{"formula": "LaPdGaN", "sg": "P4/nmm, no. 129", "xc": "DFT (r2SCAN)", "average DOS within approximately ±0.2 eV of the Fermi level [states/eV per atom]": 0.309}
{"formula": "AgIn3As2Se2", "sg": "P-4m2, no. 115", "xc": "DFT-PBEsol", "atomic volume [Å³ per atom]": 27.8}
{"formula": "IrB", "sg": "P6_3/mmc, no. 194", "xc": "hybrid DFT (HSE06)", "average DOS within approximately ±0.2 eV of the Fermi level [states/eV per atom]": 0.109}
{"formula": "Si5C2Ge3", "sg": "R3m, no. 160", "case": "at 4 GPa", "xc": "MACE-MPA-0 (machine-learned potential)", "remark": "doubtful: it relaxed to a cell whose proportions differ from the given one's by over 8%; without LO-TO splitting", "maximum zone-center phonon frequency (no LO-TO splitting) [cm⁻¹]": 691}
{"formula": "Mg5S4Se", "sg": "I4/mmm, no. 139", "xc": "r²SCAN+rVV10", "theoretical lowest direct band-gap energy E_dir [eV]": 3.353}
{"formula": "Cu2InBS4", "sg": "I-4, no. 82", "xc": "vdW-DF2", "atomic volume [Å³ per atom]": 19.4}
{"formula": "La2AuCuGe2", "sg": "P-6m2", "xc": "HISS+SOC", "average DOS within approximately ±0.2 eV of the Fermi level [states/eV per atom]": 0.260}
{"formula": "SiSn", "sg": "Pmma", "xc": "DFT-PBEsol", "atomic volume [Å³ per atom]": 26.6}
{"formula": "YScTe", "sg": "P4/nmm", "xc": "MACE-MPA-0 (machine-learned potential)", "heat of formation [eV per atom]": -0.93}
{"formula": "In2Ga3As2Sb3", "sg": "R3m, no. 160", "xc": "DFT-PBEsol", "atomic volume [Å³ per atom]": 28.5}
{"formula": "TiSiC2", "sg": "P3m1, no. 156", "case": "at 12 GPa", "xc": "PET-OMat-S (machine-learned potential)", "atomic volume [Å³ per atom]": 11.2}
{"formula": "BaCdO2", "sg": "P3121", "xc": "DFT (LDA)", "atomic volume [Å³ per atom]": 18.8, "experiment": "BaCdO2 (Pnma): volume = 16.86 Å³/atom (diffraction)"}
{"formula": "Zn2Mg2SeTe3", "sg": "R3m, no. 160", "xc": "optB86b-vdW", "atomic volume [Å³ per atom]": 29.4}
{"formula": "IrPdCuGa", "sg": "F-43m, no. 216", "case": "-1% biaxial strain in the (001) plane", "xc": "DFT (r2SCAN)", "density [g/cm^3]": 13.39, "avg. NN distance r_NN [angstrom]": 2.591, "shortest bond length from Cu to its first coordination sphere [angstrom]": 2.591, "maximum distance from Cu to its first-shell neighbors [angstrom]": 2.591, "strain along the (001) plane normal [%]": 1.503}
{"formula": "Y2InSi", "sg": "Amm2", "xc": "PET-OMAD-S (machine-learned potential)", "lowest Γ-point phonon frequency excluding acoustic modes (imaginary reported as negative) [cm⁻¹]": 102.3}
{"formula": "Lu6Al2O", "sg": "Fm-3m", "xc": "HSE03", "average DOS within approximately ±0.2 eV of the Fermi level [states/eV per atom]": 0.721, "Hill-averaged shear modulus G_H [GPa]": 46.18, "Hill Young's modulus E_H [GPa]": 113.2, "single-crystal elastic constant C11 [GPa]": 114.7, "single-crystal elastic constant C12 [GPa]": 45.79, "single-crystal elastic constant C44 [GPa]": 56.19}